Computed values

Q: What does PBE give for Hf4Zr4N (space group P3m1)?
A: The formation enthalpy is -0.41 eV per atom.

Task: estimate the r²SCAN+U result for Eu2CuCoO6 (space group C2/m).
Answer: formation enthalpy -2.08 eV per atom

Task: estimate the r2SCAN result for CaZrHg6 (space group Fm-3m).
Answer: formation enthalpy -0.25 eV per atom

Task: estimate the PBEsol, at 300 K with vibrations result for TbPd2P2 (space group I4/mmm).
Answer: PBEsol volume at 300 K including vibrational effects 16.28 A^3/atom

Q: What does phonons alone in r²SCAN, at 300 K give for YScTe2 (space group P-3m1)?
A: The electron MFP at 300 K from r²SCAN is 4.9 nm.

Q: What does r²SCAN+rVV10 give for K3Ba2Bi3 (space group I4cm)?
A: The mass density is 4.89 g/cm3 and the cohesive energy is 2.65 eV per atom.

Task: estimate the r²SCAN+rVV10 result for CuCrS2 (space group R3m).
Answer: mass density 4.62 g/cm3, energy above the lowest-energy combination of other phases 14 meV per atom and cohesive energy 4.28 eV per atom

Task: estimate the r2SCAN result for K2Na(SCN)3 (space group R3).
Answer: optical dielectric constant 2.51, frequency of the softest optical mode at the Brillouin-zone center 22 cm⁻¹, frequency of the highest optical mode at the Γ point (LO–TO splitting included) 2143 cm⁻¹ and average polar-mode frequency ⟨ω⟩ 35 cm⁻¹

Task: estimate the r2SCAN result for tetragonal Sr2MgMoO6.
Answer: mass density 5.29 g/cm3, energy above the lowest-energy combination of other phases -45 meV per atom and cohesive energy 5.70 eV per atom

Q: What does r2SCAN give for NdTiO2N (space group P2_12_12_1)?
A: The formation enthalpy is -2.95 eV per atom.

Task: estimate the r²SCAN+rVV10 result for (ClO2)PF6 (space group Cmm2).
Answer: mass density 2.79 g/cm3, energy above the lowest-energy combination of other phases 6 meV per atom and cohesive energy 3.42 eV per atom

Task: estimate the r²SCAN+rVV10 result for Nb4C3 (space group Pm-3m).
Answer: minimum directional plasma frequency 4.23 eV, ω_p (maximum over directions) 4.23 eV, r.m.s. velocity on the Fermi surface 3.81 10⁵ m/s, ρλ product 11.4 10⁻¹⁶ Ω m², minimum ρλ over the transport axes 11.4 10⁻¹⁶ Ω m² and resistivity times electron mean free path along the axis where the product is largest 11.4 10⁻¹⁶ Ω m²

Task: estimate the r²SCAN+rVV10 result for MgHgCl3 (space group Immm).
Answer: formation enthalpy -1.47 eV per atom

Task: estimate the r²SCAN+D4 result for GeAsS (space group C2/m).
Answer: volume per atom 25.1 A^3/atom

Task: estimate the PBE linear response result for rhombohedral Cr2Se3 (space group R-3) (transition: Curie).
Answer: Curie-Weiss temperature from linear response -37 K
Measurements on it find a Curie-Weiss temperature of -158.6 K (from the magnetic susceptibility, on a polycrystal).

Q: What does r2SCAN give for Li2AlBS4 (space group I-4)?
A: The formation enthalpy is -1.17 eV per atom.

Q: What does r²SCAN+rVV10 give for BiMgO(BO3) (space group Pnma)?
A: The formation enthalpy is -2.33 eV per atom.

Task: estimate the r2SCAN result for TlMnSe2 (space group I-4m2).
Answer: formation enthalpy -0.57 eV per atom

Q: What does r²SCAN+rVV10 give for RbTl3I4 (space group Pm-3m)?
A: The binding energy of the lowest excitonic state corrected for screening by lattice polarisation is 0.0499 eV, the radius of the lowest-energy exciton including ionic screening is 15.9 Å, the energy below which phonons contribute 90% of the ionic screening is 14 meV, the relative lowering of the ground-state exciton binding energy by lattice polarization is 51 % and the binding energy of the direct exciton normalized to the energy of the highest-lying polar phonon modes is 3.56.

Task: estimate the r2SCAN result for LaCuSi (space group P-6m2).
Answer: formation enthalpy -0.65 eV per atom

Q: What does r2SCAN give for FeCuAl3 (space group P3m1)?
A: The mass density is 4.64 g/cm3, the energy above the lowest-energy combination of other phases is 49 meV per atom, the cohesive energy is 4.07 eV per atom and the electronic DOS g(E_F) is 0.34 per eV per atom.

Task: estimate the r2SCAN result for ordered K0.5Li0.5CdAs (space group P-3m1).
Answer: formation enthalpy -0.52 eV per atom

Task: estimate the r2SCAN result for NaSbBr2F2 (space group P1).
Answer: magnetic moment 0.00 μB per atom

Task: estimate the PBEsol result for Sr2RhH2 (space group I4/mmm).
Answer: formation enthalpy -0.47 eV per atom